Calculated properties

HSE06 run on K2OsBr6 (C2/m), (110) surface, 11.7 Å film finished: net magnetization = 0.22 Bohr magnetons per atom
r²SCAN run on selenium (Pm-3m, No. 221), I on a lattice site (ISe), 1 in 32 finished: a-axis length = 2.835 Å, average nearest-neighbor distance at the 6-coordinate dopant site = 3.026 Å, relative change in volume per atom = 2.255 %
r2SCAN+SOC run on ordered Ta0.5Nb0.5WSe4 (P3m1, No. 156) finished: mean density of states in a window of roughly ±0.4 eV centred on EF = 0.358 states/eV per atom
r²SCAN run on Cu2CoBr4 (I-42m, No. 121), (101)-oriented surface, 9.9 Å film finished: calculated energy gap = 1.13 eV
HSE06 run on La2Pd4AuSb3 (C222, No. 21), Bi incorporated on the Sb sublattice (BiSb) (4-fold site), 1 in 9 finished: mean density of states in a window of roughly ±0.4 eV centred on EF = 0.317 states/eV per atom
PBEsol run on Au8Ag3Al2 (Cmmm) finished: mean density of states in a window of roughly ±0.4 eV centred on EF = 0.303 states/eV per atom
r²SCAN run on chromium diboride (P6_3/mmc, No. 194), neutral Cr vacancy (VCr), 48-atom cell finished: mean outward relaxation of the nearest neighbours around the defect = -0.029 Å, largest displacement magnitude among host-lattice atoms = 0.070 Å
r²SCAN run on Ra2TeF2 (I4/mmm, No. 139), Sb incorporated on the Te sublattice (SbTe), 1 in 5 (remark: doubtful: the cell's symmetry or starting geometry may have kept it from a lower structure) finished: substitution energy E_sub = 2.62 eV
SevenNet-0 (machine-learned potential) run on TlHfS2F (P2_1/m, No. 11) finished: ΔHf = -1.77 eV per atom
WC run on CaLa4N4 (I4/m, No. 87), (100)-oriented surface, 8.2 Å film finished: E_surf = 0.86 J/m2
MACE-MPA-0 (machine-learned potential) run on calcium tungstate (P2/c, No. 13) finished: V/N = 13.6 Å^3/atom [experiment: CaWO4 (I41/a): volume = 13.02 Å³/atom (298 K, diffraction)]
MACE-MPA-0 (machine-learned potential) run on rubidium copper trichloride (I4/mmm, No. 139) finished: V/N = 26.0 Å^3/atom [experiment: RbCuCl3 (Pbcn): volume = 25.63 Å³/atom (diffraction)]
r2SCAN+D3(BJ)-ATM run on Ta2Sn3Se10 (P-3m1), neutral Ta-on-Sn antisite (site 2 of 2), 45-atom cell finished: mean density of states in a window of roughly ±0.4 eV centred on EF = 0.305 states/eV per atom
r²SCAN run on rock-salt zirconium nitride (Fm-3m, No. 225), neutral N vacancy (VN), 32-atom cell, N-rich finished: formation energy = 3.55 eV
rVV10 run on NbSe2Cl2 (P-1, No. 2), W incorporated on the Nb sublattice (WNb), 1 in 6 (remark: doubtful: the cell isn't fully relaxed) finished: net spin magnetisation per cell = 0.805 μ_B, maximum atom-resolved spin moment = 0.073 μ_B
HSE06 run on Mg2Ni3B (R-3m, No. 166), Al incorporated on the Ni sublattice (AlNi), 1 in 12 finished: mean density of states in a window of roughly ±0.4 eV centred on EF = 0.261 states/eV per atom
SG4 run on ordered AlP0.2As0.2Sb0.6 (Imm2, No. 44) finished: hole effective mass (harmonic mean over directions) = 0.210 m_e
HSE06 run on YbAu2 (I4/mmm, No. 139) finished: calculated energy gap = 0.00 eV
HISS run on nickel disilicide (Fm-3m, No. 225), Mn incorporated on the Si sublattice (MnSi), 1 in 16 finished: mean density of states in a window of roughly ±0.4 eV centred on EF = 0.145 states/eV per atom, spin polarization ratio near the Fermi energy = 5.65 %, net spin magnetisation per cell = 4.72 μ_B, maximum atom-resolved spin moment = 4.162 μ_B
PBEsol run on Rh2Ge (Pnma), (100) surface, 5.4 Å film finished: vacuum work function = 4.77 eV
PBEsol run on Mg4Co (C2/c, No. 15), (001)-oriented surface, 7.8 Å film finished: mean density of states in a window of roughly ±0.2 eV centred on EF = 0.604 states/eV per atom, spin polarization ratio near the Fermi energy = -6.33 %, maximum atom-resolved spin moment = 0.977 μ_B
HSE06 run on Hf2IrPd, (001) thin film, about 9 Å thick (on the ordered crystal's own axes), with Ni for the outermost Ir finished: vacuum work function = 3.86 eV
HSE06 run on K2LaO6At (Fm-3m), (110) surface, 6.1 Å film finished: calculated energy gap = 2.78 eV
GW (G₀W₀@r2SCAN) run on RbTlS (C2/m), (110) surface, 4.2 Å film finished: calculated energy gap = 4.39 eV
PBEsol run on CoPd2 (Immm, No. 71) finished: lowest zone-center optical phonon frequency (negative if imaginary) = 136.2 cm^-1
LDA run on Sc2SiS (R-3m), (11-20) surface, 5.5 Å film finished: vacuum work function = 4.08 eV
HSE06 run on V6WSi (Pm-3) finished: mean density of states in a window of roughly ±0.4 eV centred on EF = 0.574 states/eV per atom
r²SCAN run on Mn2Fe3Pt2Ni3 (P4mm, No. 99), (110)-oriented surface, 3.7 Å film (remark: not the ground state) finished: vacuum work function = 4.60 eV
HSE06 run on Co2AlSi2 (P-3m1, No. 164), Ge incorporated on the Co sublattice (GeCo), 1 in 12 (remark: doubtful: it includes the strain energy of another functional's geometry) finished: substitution energy E_sub = 2.49 eV
HSEsol run on WPtAu (P4/nmm, No. 129), (100)-oriented surface, 6.9 Å film finished: vacuum work function = 4.90 eV
r2SCAN+SOC run on La2Pd2Bi (P4/mbm, No. 127), neutral La vacancy (VLa), 30-atom cell finished: mean density of states in a window of roughly ±0.4 eV centred on EF = 0.565 states/eV per atom
optPBE-vdW run on Cs2PbSn2Te4 (C2/m, No. 12) finished: hole effective mass (harmonic mean over directions) = 0.510 m_e